At the r2SCAN level, V5Ru3 [P4/mmm] (+0.75% biaxial strain in the (001) plane) shows a mean atomic volume of 13 Å^3/atom.

At the HSE06 level, Ir13Cr3 [Amm2] shows a mean atomic volume of 14 Å^3/atom.

According to PBEsol, Co3Al2 [R-3m] (+1.6% uniaxial strain along [0001]) has a mean atomic volume of 12 Å^3/atom.

At the PET-OMat-S (machine-learned potential) level, RuSrBa2S6 [I4/m] shows a mean atomic volume of 25 Å^3/atom.

At the PBEsol level, Fe2ZrGe [Fm-3m] shows a mean atomic volume of 13 Å^3/atom.

At the HSE06 level, ordered AgInS0.5Te1.5 [C2] (external pressure of 6 GPa) shows a mean atomic volume of 28 Å^3/atom.

At the AM05 level, SnCl2F [I4/mmm] shows a mean atomic volume of 30 Å^3/atom.

According to HSEsol, WNb2Ge2 [P4/mbm] has a mean atomic volume of 16 Å^3/atom.

According to r2SCAN, Sc2C [P-3m1] (at 16 GPa) has a mean atomic volume of 16 Å^3/atom.

At the vdW-DF3-opt2 level, AuMgRbTe2 [Cmme] shows a mean atomic volume of 33 Å^3/atom.

According to LDA, AuNa3S2 [R32] has a mean atomic volume of 28 Å^3/atom. Experimentally, AuNa3S2 (R-3c) has a volume of 23.31 Å³/atom (diffraction).

At the PET-MAD-S 1.6 (machine-learned potential) level, BiNaBaTe3 [P2_1/m] shows a mean atomic volume of 35 Å^3/atom.

According to r2SCAN, CuCoAl [P-62m] (remark: doubtful) has a mean atomic volume of 12 Å^3/atom.

At the r2SCAN level, AlGa5Sb3As3 [P3m1] shows a mean atomic volume of 26 Å^3/atom.

At the PBEsol level, InBi2O4F [C2/m] (+1.6% equibiaxial strain in (001)) shows a mean atomic volume of 14 Å^3/atom.

According to PBEsol, La3Pd4Ag4 [Immm] has a mean atomic volume of 21 Å^3/atom.

At the GAM level, MgHgSn2As4 [I-4] shows a mean atomic volume of 30 Å^3/atom.

According to PET-OMat-S (machine-learned potential), RbNaPb2P2 [P3m1] has a mean atomic volume of 31 Å^3/atom.

At the PBEsol level, InIr2U2 [P4/mbm] shows a mean atomic volume of 20 Å^3/atom.

According to PET-OMAD-S (machine-learned potential), ordered Sn0.6Ge0.1Si0.3 [R3m] (+1.5% equibiaxial strain in (0001)) has a mean atomic volume of 29 Å^3/atom.

At the CHGNet 0.3.0 (machine-learned potential) level, ordered MgTe0.2Se0.8 [Immm] (+1% equibiaxial strain in (100)) shows a mean atomic volume of 22 Å^3/atom.

At the PET-OMAD-S (machine-learned potential) level, IrGe [Pnma] shows a mean atomic volume of 15 Å^3/atom. In the lab, it shows a volume of 15.37 Å³/atom (diffraction).

According to PBEsol, NiCo4RhIr2 [P4/mmm] has a mean atomic volume of 12 Å^3/atom.

According to PBEsol, Al2LiAgTe4 [I-4] has a mean atomic volume of 30 Å^3/atom.